Calculations on orthorhombic Zn3Li2O4 (Pmm2) with hybrid DFT (HSE06) yield a calculated least direct gap of 3.18 eV, a density of 4.60 g/cm³ and an energy above competing phases of 58 meV/atom.

With hybrid DFT (HSE06), we obtain for monoclinic NaClO2 (C2/c) a calculated band gap of 4.25 eV.

With r2SCAN+U, we obtain for Mg2CoMoO6 (R3) a volume of 10.6 Å³ per atom.

Calculations on LuSiB3O8 (Pna21) with DFT (r2SCAN) yield a volume of 9.3 Å³ per atom.

Calculations on orthorhombic Al2MgCa2 (Immm) with DFT (r2SCAN) yield a share of sunlight that a flat surface absorbs of 33 %, a plasmonic quality −ε1/ε2 at 532 nm of 0.96, a reflectance at 532 nm of 64 %, a transmittance of daylight through a film 10 nm thick of 42 % and a contrast of the reflectance between polarisations at 532 nm of 43 points.

Calculations on monoclinic BaN2 (C2/c) (wavelength: 633, thickness: 10) with r2SCAN+rVV10, from the optical spectrum yield a plasma energy of the free electrons of 3.71 eV.

With r2SCAN+rVV10, we obtain for rhombohedral KAsTe2 (R-3m) (remark: without LO-TO splitting) a highest zone-center phonon of 187 cm⁻¹.

Calculations on tetragonal Ru2RaP2 (I4/mmm) with DFT (r2SCAN) yield a magnetic moment of 0.00 μB per atom.

With DFT (r2SCAN), we obtain for 6R-TaS2 a share of sunlight that a flat surface absorbs of 63 %, a plasmonic quality −ε1/ε2 at 1550 nm of 3.70, a reflectance at 1550 nm of 73 %, a contrast of the reflectance between polarisations at 1550 nm of 62 points and a ratio of the second-greatest to the greatest of the three principal plasma energies of 1.

With DFT (r2SCAN), we obtain for tetragonal PdTaCu3Te4 (P-42m) a volume of 24.3 Å³ per atom.

With DFT-PBEsol, we obtain for trigonal V2C (P-3m1) a ratio of the highest to the lowest resistivity by direction of 1.12, a phonon-limited resistivity at 300 K along the best direction of 27.76 μΩ cm and a resistivity at 300 K of a square wire 8 nm wide of 54.0 μΩ cm.

Calculations on Li2BaBi2 (I4/mmm) with DFT-PBE yield a formation energy of -0.71 eV per atom.

Calculations on rhombohedral MgLiH3 (R3c) with r2SCAN, harmonic yield a lowest optical phonon at Γ (negative if imaginary) by r2SCAN of 203 cm⁻¹, a highest phonon at Γ without the LO shift by r2SCAN of 1430 cm⁻¹, a lowest phonon among the waves that double the cell (negative if imaginary) by r2SCAN of 162 cm⁻¹, a most imaginary phonon (negative, or 0 if there is none) by r2SCAN of 0 cm⁻¹, a top of the phonon spectrum by r2SCAN of 1430 cm⁻¹ and a mean phonon frequency by r2SCAN of 695 cm⁻¹.

With DFT (r2SCAN), we obtain for rhombohedral AlGeSe (R-3m) an electron effective mass of 0.54 electron masses.

With rev-vdW-DF2, we obtain for trigonal Ag2SeO3 (P3) a formation energy of -0.45 eV per atom. Experiment gives Ag2SeO3 (P21/c) a formation enthalpy of -365 kJ/mol.

With r2SCAN+rVV10, we obtain for tetragonal CuBa2NaO4 (I4/mmm) a formation energy of -2.07 eV per atom.